formula, symmetry, system, expt., method, remark, result
Rb2AgLaCl6, Fm-3m, -, -, DFT (PBEsol), -, density 3.354 g/cm³; mean distance to the nearest neighbour 2.892 Å; lattice constant a 10.77 Å; mean distance from the Rb site to its 12 nearest neighbours 3.807 Å
O3PbV, Pnma, on the lattice of CaVO3, -, hybrid DFT (HSE06), doubtful, density of states within about 0.4 eV of the Fermi level 0.277 states/eV per atom
Na2FeSnSe4, I-4, -, -, MACE-MPA-0 (machine-learned potential), not the ground state, volume 28.8 Å³ per atom
tetragonal caesium superoxide, -, -, "highest zone-centre phonon 1134 cm⁻¹ (powder, 295 K, Raman)", optB88-vdW, without LO-TO splitting, highest zone-center phonon 1111 cm⁻¹
Ta3Mn2Ag, P4/mmm, -, -, DFT (r2SCAN), -, volume 15.3 Å³ per atom
MoS8Sn3, P3m1, -, -, rev-vdW-DF2, -, formation energy -0.51 eV per atom
RuTa3, P4/mmm, "+1.5% biaxial strain in the (001) plane, other dimensions held", -, DFT (r2SCAN), -, "density of states within about 0.2 eV of the Fermi level 0.386 states/eV per atom; mean Fermi velocity 6.049 10⁵ m/s; energy relative to the unstrained cell 12.60 meV/atom; mean in-plane stress, positive in tension 7.947 GPa"
S2Sc4Te, Cmcm, -, -, vdW-DF3-opt2, doubtful: it includes the strain energy of another functional's geometry, formation energy -1.56 eV per atom
Ni2S3Se5W2, P3m1, -, -, rev-vdW-DF2, -, volume 18.7 Å³ per atom
Ga6GePd8Sn, R3, -, -, DFT (r2SCAN), -, lattice constant a 7.011 Å; lattice constant c 17.29 Å; density 9.887 g/cm³; mean distance to the nearest neighbour 2.567 Å; shortest distance from Pd to its first shell of neighbours 2.540 Å; longest distance from Pd to its first shell of neighbours 3.134 Å
ordered In0.5Al0.5Te, I4/mcm, -, -, hybrid DFT (HSE06), doubtful: it includes the strain energy of another functional's geometry, formation energy -0.48 eV per atom
GeH12SiSr2, R-3m, +1.2% biaxial strain in the (0001) plane, -, hybrid DFT (HSE06), -, volume 10.3 Å³ per atom